First-principles data

| Compound | Symmetry | System | Theory | Remark | Result | measured |
|---|---|---|---|---|---|---|
| Cd₂Zn₂SSe₂Te | Amm2 | - | PBEsol+D3 | - | calculated minimum vertical band gap 0.511 eV | - |
| B₃As₂Bi | P3m1 | on the lattice of B3As2Sb | LDA | - | calculated minimum vertical band gap 1.089 eV | - |
| PtRuO₄ | Cmmm | +1.2% biaxial strain in the (001) plane | HISS | doubtful: the run may have ended in a false, metastable or unconverged electronic or spin state | calculated minimum vertical band gap 0.860 eV | - |
| In₄PAsSb₂ | Pmm2 | +0.5% biaxial strain in the (001) plane | HSE06 | - | calculated minimum vertical band gap 0.358 eV | - |
| ScYCS | P-6m2 | - | r2SCAN | - | calculated minimum vertical band gap 0.697 eV | - |
| Sn₂HgMgAs₄ | I-4 | - | HSE06 | - | calculated minimum vertical band gap 0.412 eV | - |
| 1T-stannic selenide | - | +2.25% uniaxial strain along [1-100], other dimensions held | LDA | - | calculated minimum vertical band gap 0.715 eV | unstrained SnSe2 (CdI2 type, P-3m1): smallest direct gap = 1.97 eV (single crystal, 77 K, allowed direct transitions, optical absorption edge) |
| Mg₅SSe₄ | I4/mmm | -1.5% biaxial strain in the (001) plane | PBEsol | - | calculated minimum vertical band gap 2.215 eV | - |
| tetradymite Bi₂Te₂S | - | -2% uniaxial strain along [11-20] | DD-r2SCANH+SOC | - | calculated minimum vertical band gap 0.210 eV | unstrained Bi2Te2S (R-3m): band gap = 0.22 eV (polycrystal, from the Seebeck coefficient against temperature) |
| bismuth orthotantalate | I4₁/amd | - | HSE06 | - | calculated minimum vertical band gap 4.556 eV | BiTaO4 (P-1): band gap = 3.06 eV (powder, UV-vis diffuse reflectance) |
| Sn₂Pb₃MgTe₆ | C2/m | at 8 GPa | HSE06 | - | calculated minimum vertical band gap 0.594 eV | - |
| BeHg3S4 | I-42m | -1% biaxial strain in the (001) plane | GW (G0W0 from r2SCAN) | - | calculated minimum vertical band gap 1.315 eV | - |
| WZnN₂ | P6₃/mmc | - | SCAN | - | calculated minimum vertical band gap 1.753 eV | - |
| ZnAgRbS₂ | C2/c | on the lattice of RbNaZnS2 | PBEsol | - | calculated minimum vertical band gap 0.935 eV | unstrained ZnAgRbS2 (alloy, I4/mmm): band gap = 2.05 eV (UV-vis diffuse reflectance) |
| La3InS6 | R3 | - | r2SCAN+D3(BJ) | - | calculated minimum vertical band gap 2.393 eV | - |
| 1T-hafnium(IV) selenide | - | at 1 GPa | TASK | - | calculated minimum vertical band gap 2.242 eV | HfSe2 (1T, P-3m1) at ambient pressure: smallest direct gap = 2.02 eV (reflectivity) |
| CdGaInO₄ | Imma | on the lattice of InGaZnO4 | HSE06 | - | calculated minimum vertical band gap 3.195 eV | - |
| GaInS₂Se | Cm | +2.25% biaxial strain in the (001) plane, other dimensions held | HSE06 | - | calculated minimum vertical band gap 1.458 eV; strain-induced change in total energy 5.748 meV/atom; average of the two in-plane principal stresses (tension taken as positive) 1.517 GPa | - |
| CdMg₃O₄ | Imm2 | - | HSE06 | - | calculated minimum vertical band gap 3.625 eV | - |
| PSN | Fm-3m | on the lattice of Pb2AlNbO6 | r2SCAN | - | calculated minimum vertical band gap 3.096 eV | unstrained Pb2ScNbO6 (alloy, Pm-3m): band gap = 3.2 eV (optical absorption edge) |
| AlYO₂S | P4mm | - | LDA | - | calculated minimum vertical band gap 3.397 eV | - |
| HfZnN₂ | P3m1 | - | LDA | - | calculated minimum vertical band gap 2.789 eV | - |
| Ag2AlBS4 | I-4 | +1.5% biaxial strain in the (001) plane, other dimensions held | r2SCAN | - | calculated minimum vertical band gap 2.614 eV | - |
| Li₄Cl₃Br | Pm-3m | -1.2% biaxial strain in the (001) plane | DSH+SOC | - | calculated minimum vertical band gap 8.962 eV | - |